With HSE, we obtain for a Be-on-Sn substitution in tetragonal stannic sulfide (I41/amd, tetragonal) (substituted fraction x = 1/8) a calculated largest E_g near the Fermi energy of 1.069 eV and a calculated HOMO-LUMO energy gap ΔE_HL of 0.000 eV. Experiment gives undoped SnS2 (berndtite, P-3m1) a band gap of 2.1 eV.
With HSE, we obtain for a Te-on-Se substitution (2-fold site) in monoclinic Ga5P3Se3 (Pm, monoclinic) (substituted fraction x = 1/9) a calculated largest E_g near the Fermi energy of 1.105 eV and a calculated HOMO-LUMO energy gap ΔE_HL of 1.105 eV.
With HSE, we obtain for a neutral Ga-site vacancy in orthorhombic Ga2S2Se2Sr (Cccm, orthorhombic) (supercell size: 42 atoms) a calculated largest E_g near the Fermi energy of 1.339 eV, a calculated HOMO-LUMO energy gap ΔE_HL of 0.561 eV, a total spin moment per cell of 1 Bohr magnetons and a maximum atom-resolved spin moment of 0.373 Bohr magnetons.
With HSE, we obtain for Cd substituting for Ag (site 3 of 3) in Ag3P11 (Cm) (1 in 6) a calculated largest E_g near the Fermi energy of 1.215 eV and a calculated HOMO-LUMO energy gap ΔE_HL of 0.000 eV.
Calculations on an In-on-Ga substitution in chalcopyrite copper thiogallate (substituted fraction x = 1/8) with GGA-PBEsol yield a calculated largest E_g near the Fermi energy of 0.614 eV and a calculated HOMO-LUMO energy gap ΔE_HL of 0.614 eV. Experimentally, undoped CuGaS2 (I-42d) has a band gap of 2.49 eV.
With DFT-LDA, we obtain for monoclinic Hf2S4Se2Sn (Cm, monoclinic) a calculated largest E_g near the Fermi energy of 0.521 eV and a calculated HOMO-LUMO energy gap ΔE_HL of 0.521 eV.
With r²SCAN+rVV10, we obtain for a Li-on-Si substitution (site 5 of 5) in trigonal carborundum (P3m1, trigonal) (substituted fraction x = 1/35) a calculated largest E_g near the Fermi energy of 1.144 eV and a calculated HOMO-LUMO energy gap ΔE_HL of 0.744 eV. Experiment gives undoped SiC (phase not stated) a band gap of 3.0 eV (300 K, hexagonal polytype, c = 15.117 A).
With GGA-PBEsol, we obtain for a Si-on-As substitution (site 2 of 5) in triclinic Al3As5Ga3P (P1, triclinic) (substituted fraction x = 1/10) a calculated largest E_g near the Fermi energy of 0.854 eV and a calculated HOMO-LUMO energy gap ΔE_HL of 0.000 eV.
Calculations on trigonal Ca2CdI6 (P-31m, trigonal) with GW (G₀W₀@r²SCAN) yield a calculated largest E_g near the Fermi energy of 4.270 eV and a calculated HOMO-LUMO energy gap ΔE_HL of 4.270 eV.
Calculations on a Bi-on-Ta substitution in double perovskite strontium aluminum tantalate (Fm-3m, cubic) (substituted fraction x = 1/4) with GGA-PBEsol yield a calculated largest E_g near the Fermi energy of 2.334 eV and a calculated HOMO-LUMO energy gap ΔE_HL of 2.334 eV.
With TASK, we obtain for an Au-on-Si substitution (site 2 of 4) in triclinic silicon(IV) oxide (P1, triclinic) (substituted fraction x = 1/8) a calculated largest E_g near the Fermi energy of 4.399 eV and a calculated HOMO-LUMO energy gap ΔE_HL of 1.099 eV. Experimentally, undoped SiO2 (phase not stated) has a band gap of 9.0 eV (300 K).
Calculations on an As-on-Si substitution in andalusite (Al2O5Si) (substituted fraction x = 1/4) with TPSSh yield a calculated largest E_g near the Fermi energy of 2.057 eV, a calculated HOMO-LUMO energy gap ΔE_HL of 1.503 eV, a total spin moment per cell of 1 Bohr magnetons and a maximum atom-resolved spin moment of 0.231 Bohr magnetons. In the lab, undoped Al2O5Si (andalusite, Pnnm) shows a band gap of 9.2 eV (300 K, normal-incidence specular reflectance).
With HSE, we obtain for a Bi-on-Te substitution in monoclinic InNaSeTe (Cc, monoclinic) (substituted fraction x = 1/8) (remark: doubtful) a calculated largest E_g near the Fermi energy of 1.096 eV.
Calculations on MgZn5S5Se (R3m) with GGA-PBEsol (remark: doubtful: it relaxed to a cell whose proportions differ from the given one's by over 8%) yield a calculated largest E_g near the Fermi energy of 1.574 eV and a calculated HOMO-LUMO energy gap ΔE_HL of 1.574 eV.
Calculations on a neutral O-site vacancy (site 3 of 3) in orthorhombic Al4CaO8Sr (Imm2, orthorhombic) (supercell size: 42 atoms) with MS1 yield a calculated largest E_g near the Fermi energy of 3.611 eV and a calculated HOMO-LUMO energy gap ΔE_HL of 3.611 eV.
With HISS, we obtain for a Se-on-Cl substitution in tetragonal thorium nitride chloride (P4/nmm, tetragonal) (substituted fraction x = 1/16) a calculated largest E_g near the Fermi energy of 3.855 eV, a calculated HOMO-LUMO energy gap ΔE_HL of 0.000 eV, a total spin moment per cell of 1 Bohr magnetons and a maximum atom-resolved spin moment of 0.259 Bohr magnetons. In experiments on undoped ThNCl (P4/nmm), the band gap is 3.79 eV (UV-vis diffuse reflectance).
Calculations on a neutral Se-site vacancy (site 3 of 3) in rhombohedral cadmium(II) selenide (R3m, rhombohedral) (supercell size: 42 atoms) with SCAN+rVV10 yield a calculated largest E_g near the Fermi energy of 1.538 eV and a calculated HOMO-LUMO energy gap ΔE_HL of 1.538 eV. When undoped CdSe (phase not stated) is measured, the band gap is 1.74 eV (bulk material).
With revPBE0, we obtain for dinickel orthosilicate spinel a calculated largest E_g near the Fermi energy of 5.498 eV, a calculated HOMO-LUMO energy gap ΔE_HL of 5.498 eV and a maximum atom-resolved spin moment of 1.751 Bohr magnetons. Experimentally, Ni2SiO4 (Pnma) has an ordered moment of 2.08 μB (for Ni, 2 K, neutron powder diffraction).
With HSE, we obtain for orthorhombic Co2NiRb2S4 (Fmmm, orthorhombic) a calculated largest E_g near the Fermi energy of 1.968 eV, a calculated HOMO-LUMO energy gap ΔE_HL of 1.968 eV and a maximum atom-resolved spin moment of 1.069 Bohr magnetons.
With HSE, we obtain for a K-on-Rb substitution in monoclinic AuCsPRb (P21/m, monoclinic) (substituted fraction x = 1/8) a calculated largest E_g near the Fermi energy of 1.397 eV and a calculated HOMO-LUMO energy gap ΔE_HL of 1.397 eV.
Calculations on monoclinic ordered Ge0.2Si0.8C (C2, monoclinic) with HSE yield a calculated largest E_g near the Fermi energy of 1.535 eV and a calculated HOMO-LUMO energy gap ΔE_HL of 1.535 eV.
With HSE, we obtain for InAlO3 (R3) a calculated largest E_g near the Fermi energy of 4.289 eV and a calculated HOMO-LUMO energy gap ΔE_HL of 4.289 eV.
Calculations on cubic zirconium pyrovanadate (Pa-3, cubic) with HSE yield a calculated largest E_g near the Fermi energy of 4.008 eV and a calculated HOMO-LUMO energy gap ΔE_HL of 4.008 eV. In the lab, it shows an optical gap of 2.05 eV (ceramic, 298 K, UV-vis absorption).
With r²SCAN, we obtain for Y substituting for Sc in CaScCuS3 (Cmcm) (1 in 6) a calculated largest E_g near the Fermi energy of 1.161 eV and a calculated HOMO-LUMO energy gap ΔE_HL of 1.161 eV.
With HSEsol, we obtain for monoclinic MgO8P2Sn (C2/m, monoclinic) a calculated largest E_g near the Fermi energy of 4.857 eV and a calculated HOMO-LUMO energy gap ΔE_HL of 4.857 eV.
With N12-SX, we obtain for a vanadium-on-Cu substitution in β-CCuNS (P63mc, hexagonal) (substituted fraction x = 1/8) (remark: doubtful) a calculated largest E_g near the Fermi energy of 0.739 eV. Measurements on undoped CCuNS (P63mc) find a band gap of 3.6 eV.
With HISS+SOC, we obtain for an atomically thin sheet of Ga6In2SSe7 a calculated largest E_g near the Fermi energy of 2.956 eV and a calculated HOMO-LUMO energy gap ΔE_HL of 2.956 eV.
With GW (G₀W₀@r²SCAN), we obtain for a Ga-on-Mg substitution in zinc-blende magnesium telluride (substituted fraction x = 1/16) a calculated largest E_g near the Fermi energy of 1.949 eV and a calculated HOMO-LUMO energy gap ΔE_HL of 0.874 eV. As measured, undoped MgTe (F-43m) has a band gap of 3.67 eV (2 K).
With HSE, we obtain for a P-on-Se substitution (site 2 of 2) in tetragonal Cu2LaLuO2Se2 (P4mm, tetragonal) (substituted fraction x = 1/8) a calculated largest E_g near the Fermi energy of 1.805 eV and a calculated HOMO-LUMO energy gap ΔE_HL of 0.000 eV.
With BEEF-vdW, we obtain for a Bi-on-Te substitution in tetragonal Ga2S2Te (I41md, tetragonal) (substituted fraction x = 1/8) (remark: doubtful) a calculated largest E_g near the Fermi energy of 0.934 eV.
Calculations on a P-on-S substitution (next to 2 S) in monoclinic KS3Tl (Cc, monoclinic) (substituted fraction x = 1/24) with DD-PBE0 yield a calculated largest E_g near the Fermi energy of 1.421 eV, a calculated HOMO-LUMO energy gap ΔE_HL of 1.421 eV, a total spin moment per cell of 1 Bohr magnetons and a maximum atom-resolved spin moment of 0.229 Bohr magnetons.
With r²SCAN+rVV10, we obtain for monoclinic K6Na6Pt6SbTe11 (Cm, monoclinic) (remark: doubtful) a calculated largest E_g near the Fermi energy of 0.543 eV.